First-principles data

r2SCAN run on Sc₃MnPb₂ (P3̄m1) finished: net moment = 0.37 μB/atom
PBEsol run on MgSbSe2Br (C2/m) (remark: without LO-TO splitting) finished: top optical phonon = 288 cm-1
PET-OMat-S (machine-learned potential) run on CaZn₃Al (I4mm) finished: lowest optical phonon at the zone centre (negative if imaginary) = 60.33 cm⁻¹
r2SCAN+D3(BJ) run on Mo2S2SeTe (Cm), +1% biaxial strain in the (100) plane finished: energy relative to the unstrained cell = 2.821 meV/atom, mean in-plane stress, positive in tension = 2.209 GPa
rVV10 run on FeSi2 (P4/mmm), -1% uniaxial strain along [001] (remark: without LO-TO splitting) finished: top optical phonon = 549 cm-1
PBEsol run on MnNi2CuN (P4/mmm) (remark: not the ground state) finished: density of states within about 0.4 eV of the Fermi level = 0.799 states/eV per atom, spin polarisation near the Fermi level = -14.01 %, largest spin moment on one atom = 2.575 μB
HSEsol run on LaYNi₂ (Pm) finished: density of states within about 0.4 eV of the Fermi level = 0.534 states/eV per atom, energy of mixing from LaNi and YNi in the Cmcm structure = 5.116 meV/atom
r2SCAN run on K2CaCdBiSb (I212121) finished: energy of formation = -0.75 eV/atom
mBEEF run on Ti₂HfNi (P4/mmm) finished: volume = 16.0 Å³/atom
HSE06 run on NiAs-type niobium monosulfide, -1.5% biaxial strain in the (10-10) plane finished: volume = 15.0 Å³/atom; vs experimental value: unstrained NbS (P63/mmc): volume = 15.42 Å³/atom (diffraction)
SCAN+rVV10 run on Al₆PAs₂Sb₃ (P3m1), +1.5% biaxial strain in the (0001) plane finished: volume = 26.0 Å³/atom
r2SCAN+D3(BJ) run on Zr₂Sn₃S₁₀ (P3̄m1) finished: energy of formation = -1.11 eV/atom